Task: estimate the r2SCAN result for S3 Sc1 Si1 (P-31m, #162).
Answer: average volume per atom 22.5 Å3/atom

Q: What does r²SCAN+rVV10 give for As2 Cd1 O6 (P-31m, #162)?
A: The average volume per atom is 11.0 Å3/atom.
In the lab, it shows a volume of 10.91 Å³/atom (293 K, diffraction).

Q: What does r²SCAN+rVV10 give for Ag1 Ga15 In16 Sb32 (I-4m2, #119)?
A: The average volume per atom is 31.5 Å3/atom.

Q: What does r²SCAN+rVV10 give for CdZn2S3 (Cmc21)?
A: The average volume per atom is 21.1 Å3/atom.

Task: estimate the r2SCAN result for Au1 Hf2 (I4/mmm, #139).
Answer: average volume per atom 20.2 Å3/atom
In the lab, it shows a volume of 20.19 Å³/atom (diffraction).

Task: estimate the r²SCAN+rVV10 result for Bi1 Cl1 O2 Sr1 (Cmcm, #63).
Answer: average volume per atom 19.6 Å3/atom

Task: estimate the r2SCAN result for Ca3 P14 Si8 (P2_1/c, #14).
Answer: average volume per atom 20.6 Å3/atom

Task: estimate the r2SCAN result for Zr10Al3Sb3 (Fmm2).
Answer: average volume per atom 21.6 Å3/atom

Task: estimate the r2SCAN result for Fe4CoAl (P4/mmm).
Answer: average volume per atom 11.9 Å3/atom

Task: estimate the r2SCAN result for Fe2Co2Al (I4/mmm).
Answer: average volume per atom 11.4 Å3/atom

Q: What does r2SCAN give for Ag2 Al2 S1 Te3 (C2, #5)?
A: The average volume per atom is 28.0 Å3/atom.

Q: What does r2SCAN give for Ag1 Cu2 La2 (Cmmm, #65)?
A: The average volume per atom is 23.2 Å3/atom.